First-principles data

[LDA] Rb2TeCl6 (Fm-3m): mean atomic volume = 26.8 A^3/atom [measured: volume = 29.77 Å³/atom (diffraction)]
[r2SCAN] GaIn₄Sb₄As (Imm2): mean atomic volume = 32.5 A^3/atom
[PBEsol] IrRu₃ (Imm2): mean atomic volume = 13.5 A^3/atom
[PBE] Cd₆TeS₃Se₂ (Cm): mean atomic volume = 28.8 A^3/atom
[SevenNet-0 (machine-learned potential)] GeTiO₄ (Cmmm): mean atomic volume = 10.3 A^3/atom
[MACE-MPA-0 (machine-learned potential)] LaSi₂TaO₈ (I4̄m2): mean atomic volume = 12.1 A^3/atom
[rigid-ion Morse (force field)] SnGe3O8 (C2/m): mean atomic volume = 10.0 A^3/atom
[rev-vdW-DF2] TaNbW2Se8 (Pmm2): mean atomic volume = 21.3 A^3/atom
[PET-OMAD-S+D3(BJ) (machine-learned potential)] stibnite Sb₂S₃: mean atomic volume = 21.8 A^3/atom [measured: volume = 24.25 Å³/atom (diffraction)]
[SevenNet-l3i5+D3(BJ) (machine-learned potential)] Bi₂Li₉Sb (Immm): mean atomic volume = 17.4 A^3/atom
[PBE] BeGeAs2 (Cm): mean atomic volume = 20.4 A^3/atom
[PET-OMat-S (machine-learned potential)] Sn₂Si₃C₄Ge (P3m1): mean atomic volume = 14.7 A^3/atom